DFT results

* CoFe (Cmmm), +4.5% [100] uniaxial strain, lateral dimensions fixed: DFT-PBE DOS within ~0.2 eV of EF 0.877 states/eV per atom, ⟨vF⟩ 3.688 10⁵ m/s, spin polarisation near the Fermi level -65.33 %, largest single-site spin moment (m_max) 2.632 μ_B; vs experiment: unstrained Fe0.5Co0.5 (alloy): ordered moment 2.9 μB (for Fe, neutron diffraction)
* CsKOs₄O₁₂ (I4̄m2): DFT-PBE (remark: doubtful: it includes the strain energy of another functional's geometry) heat of formation -1.2 eV per atom
* CuGaBTe₄ (I4̄), under uniaxial strain of -1% in the [001] direction: DFT-PBE cell parameter a 5.555 Å, c 11.94 Å, density ρ 5.899 g cm⁻³, average nearest-neighbor distance 2.391 Å, shortest Te nearest-neighbour distance 2.299 Å, longest center-to-vertex distance in the Te coordination polyhedron 2.661 Å
* Al2PAs (P3m1), -0.8% uniaxial strain along [0001]: DFT-PBEsol (remark: without LO-TO splitting) highest optical phonon frequency at Γ 417 cm^-1
* HfVN₂ (P6̄m2): PET-OMat-S (machine-learned potential) second-order elastic constant C44 82.33 GPa, Hill-averaged Poisson ratio 0.304, longitudinal sound velocity vl (polycrystalline) 6.413 km s⁻¹, transverse sound velocity vt of the polycrystalline aggregate 3.406 km s⁻¹, elastic Debye temperature θD 524.0 K
* SrCu₂P₂O₆ (I4/mcm): WC heat of formation -1.4 eV per atom
* In₄GaN₅ (R3̄m): DFT (LDA) (remark: doubtful: the gap is so narrow that the bands may be inverted) harmonic mean of the directional hole effective masses 0.549 m₀
* Sr₃Ga₃Si₂TaO₁₄ (P321): DFT-PBEsol average volume per atom 13 Å³/atom; vs experiment: volume 13.15 Å³/atom (diffraction)
* L12 PtNi₃: DFT-PBE magnetic moment per atom 0.6 Bohr magnetons per atom; vs experiment: saturation moment per atom 0.38 μB (Cu3Au type (L1_2), ordered, annealed, ordered; extrapolated to 0 K)
* Mg₂TiSiO₆ (R3), under uniaxial strain of +2.4% in the [112̄0] direction: rigid-ion Morse (force field) average volume per atom 10 Å³/atom
* MoWO₅ (I4mm): DFT-PBE average volume per atom 18 Å³/atom
* In2GaAlO6 (P-6m2), +1.5% shear strain between [0001] and [11-20]: DFT-PBE calculated band gap 1.6 eV
* wurtzite SiGe (P63mc): DFT-PBEsol average volume per atom 21 Å³/atom
* HfZrSn2Se8, sheet: DFT-r2SCAN average nearest-neighbor distance 2.672 Å, vertical distance between the top and bottom atoms 3.303 Å, cell parameter a 3.806 Å, b 13.28 Å, average Se-site bond length (3 nearest neighbors) 2.705 Å
* HfTiS4 (P-3m1), +2% biaxial strain in the (0001) plane: optB88-vdW average volume per atom 22 Å³/atom
* ZrV₃O₈ (C2/m), under uniaxial strain of -2% in the [010] direction: DFT-PBE average volume per atom 11 Å³/atom
* α-Zr: DFT-PBE lowest zone-center optical phonon frequency (negative if imaginary) 75.34 cm^-1
* rock-salt SnS (Fm-3m), +2% biaxial strain in the (001) plane, other dimensions held: DFT-PBEsol lowest zone-center optical phonon frequency (negative if imaginary) -40.14 cm^-1
* NiCu₃Al (R3m): DFT-PBE average volume per atom 12 Å³/atom
* MgCuSSe (P3m1): DFT-r2SCAN average volume per atom 22 Å³/atom
* TiInP₂ (P4/mmm), lattice fixed to that of ScInP₂: DFT-r2SCAN magnetic moment per atom 0.2 Bohr magnetons per atom
* Cd₂Zn₃S₄Se (R3m), pressure: 1 GPa: DFT-HSE06 calculated band gap 2.4 eV
* LaInSb (I41md), at 2 GPa: LDA+SOC DOS within ~0.2 eV of EF 0.428 states/eV per atom
* wurtzite HgSe, lattice fixed to that of CdSe: PET-OMAD-S (machine-learned potential) second-order elastic constant C44 9.92 GPa, Hill-averaged Poisson ratio 0.406, longitudinal sound velocity vl (polycrystalline) 2.931 km s⁻¹, transverse sound velocity vt of the polycrystalline aggregate 1.163 km s⁻¹, elastic Debye temperature θD 129.0 K; vs experiment: unstrained HgSe (F-43m): Poisson's ratio 0.361 (isotropic average of measured elastic constants); unstrained HgSe (zincblende, F-43m): Debye temperature 151 K (from elastic constants, low-temperature limit)
* WS₂, 2D sheet, +2% in-plane biaxial strain: DFT-PBEsol conduction band minimum below the vacuum level 4.2 eV
* Mo₂Cr₂CN₃ (P3m1): PET-OMat-S (machine-learned potential) second-order elastic constant C44 214.8 GPa, Hill-averaged Poisson ratio 0.231, longitudinal sound velocity vl (polycrystalline) 8.652 km s⁻¹, transverse sound velocity vt of the polycrystalline aggregate 5.120 km s⁻¹, elastic Debye temperature θD 804.1 K
* In₃GaTe₂Se₂ (F222): PET-OMat-S (machine-learned potential) (remark: without LO-TO splitting) highest optical phonon frequency at Γ 205 cm^-1
* Cd₂STe (R3m): Stillinger-Weber (force field) (remark: without LO-TO splitting) highest optical phonon frequency at Γ 347 cm^-1
* AgAlO₂ (Pna2₁), under biaxial strain of -2.4% in the (010) plane: MACE-MPA-0 (machine-learned potential) average volume per atom 13 Å³/atom; vs experiment: unstrained AgAlO2 (Pna21): volume 12.73 Å³/atom (diffraction)
* Ge₃Si₃N₈ (Pm), +1% [100] uniaxial strain, lateral dimensions fixed: GLLB-SC calculated Eg (direct) 4.827 eV
* SnSi4Ge5 (Cm), -1% uniaxial strain along [001]: DFT-r2SCAN E_strained − E_unstrained 1.251 meV per atom, uniaxial stress σ (positive in tension) -1.644 GPa
* Ni5CuBi2 (Amm2): revPBE average volume per atom 15 Å³/atom